First-principles data

## oldhamite (CaS)
vdW-DF-cx results
V/N: 22.5 Å3/atom
experiment: volume 23.03 Å³/atom (diffraction)

## SiS2-type BeBr2
r2SCAN0 results
E_form: -1.23 eV per atom
experiment: formation enthalpy -84.5 kcal/mol (298 K)

## Mg10Si3O14(OH)4 [Pnn2]
RPBE results
elastic stiffness coefficient c33: 242 GPa
elastic stiffness coefficient c44: 72.5 GPa
elastic stiffness coefficient c66: 71.3 GPa

## wolframite-type MgWO4
PBE+U, under hydrostatic pressure results
bulk modulus: 133 GPa
experiment: bulk modulus 160 GPa (wolframite, powder, high-pressure x-ray diffraction)